## orthorhombic Mn-Fe-Ga compound Mn3Fe3Ga2 (Amm2)
GGA-PBEsol results
electronic DOS in a window of about ±0.2 eV centered on the Fermi energy: 0.934 states/eV per atom
spin polarization near E_F: 33.64 %
maximum atom-resolved spin moment: 1.839 μ_B

## rock-salt CoH
GGA-PBE results
electronic DOS in a window of about ±0.2 eV centered on the Fermi energy: 0.634 states/eV per atom
average electron speed at the Fermi level: 3.468 10⁵ m/s
spin polarization near E_F: -56.86 %
maximum atom-resolved spin moment: 1.218 μ_B
measured: ordered moment 1.3 μB (powder, for Co)

## trigonal zirconium titanium vanadium nitride ZrTiVN3 (P3m1)
GGA-PBEsol results
electronic DOS in a window of about ±0.2 eV centered on the Fermi energy: 0.493 states/eV per atom

## Au4SnSb (R3), at 2 GPa
GGA-PBE results
electronic DOS in a window of about ±0.2 eV centered on the Fermi energy: 0.375 states/eV per atom

## SnZrSe2Te2, 2D sheet, -1.2% equibiaxial in-plane strain
GGA-PBEsol results
remark: doubtful
electronic DOS in a window of about ±0.2 eV centered on the Fermi energy: 0.214 states/eV per atom

## hexagonal lithium gold phosphide Li2AuP (P63/mmc), -1.2% (0001) biaxial strain
GGA-PBEsol results
electronic DOS in a window of about ±0.2 eV centered on the Fermi energy: 0.082 states/eV per atom
elastic strain energy: 3.373 meV/atom
direction-averaged in-plane stress σ_ip (positive for tension): -3.110 GPa

## rhombohedral cobalt manganese oxide CoMnO2 (R-3m)
PBE+U results
electronic DOS in a window of about ±0.2 eV centered on the Fermi energy: 1.148 states/eV per atom
average electron speed at the Fermi level: 0.467 10⁵ m/s
spin polarization near E_F: 100 %
maximum atom-resolved spin moment: 4.608 μ_B

## ZnSe (Fm-3m)
PBE+D3(BJ) results
remark: doubtful
electronic DOS in a window of about ±0.2 eV centered on the Fermi energy: 0.282 states/eV per atom

## orthorhombic In2Al2N3P (Pmm2)
LDA results
electronic DOS in a window of about ±0.2 eV centered on the Fermi energy: 0.082 states/eV per atom

## bcc Sb
PBE+SOC results
electronic DOS in a window of about ±0.2 eV centered on the Fermi energy: 0.590 states/eV per atom
average electron speed at the Fermi level: 14.33 10⁵ m/s

## orthorhombic Hf-Au-Ga compound Hf2Au3Ga3 (Amm2), [001] axis strained by -2.4%, remaining dimensions unchanged
GGA-PBEsol results
electronic DOS in a window of about ±0.2 eV centered on the Fermi energy: 0.495 states/eV per atom
elastic strain energy: 6.810 meV/atom
uniaxial stress (tension positive): -5.238 GPa

## tetragonal PbHgSSe (P4/mmm)
r²SCAN results
electronic DOS in a window of about ±0.2 eV centered on the Fermi energy: 0.245 states/eV per atom
average electron speed at the Fermi level: 6.332 10⁵ m/s

## orthorhombic Cu-Al compound Cu3Al (Pmmm)
WC results
electronic DOS in a window of about ±0.2 eV centered on the Fermi energy: 0.281 states/eV per atom
average electron speed at the Fermi level: 10.20 10⁵ m/s

## monoclinic PdRu3Ge2Si2 (Pm), lattice fixed to that of PdNi3Ge2Si2
GGA-PBE results
electronic DOS in a window of about ±0.2 eV centered on the Fermi energy: 0.640 states/eV per atom

## orthorhombic Nb-W-Mo compound NbW2Mo (Pmmm), strained +2.25% in shear between [100] and [001]
r²SCAN results
electronic DOS in a window of about ±0.2 eV centered on the Fermi energy: 0.393 states/eV per atom
average electron speed at the Fermi level: 7.885 10⁵ m/s
elastic strain energy: 2.401 meV/atom
shear stress: 2.112 GPa

## tetragonal Mn-Co-Ni compound MnCoNi6 (P4/mmm)
WC results
electronic DOS in a window of about ±0.2 eV centered on the Fermi energy: 1.167 states/eV per atom
spin polarization near E_F: -59.13 %
maximum atom-resolved spin moment: 3.168 μ_B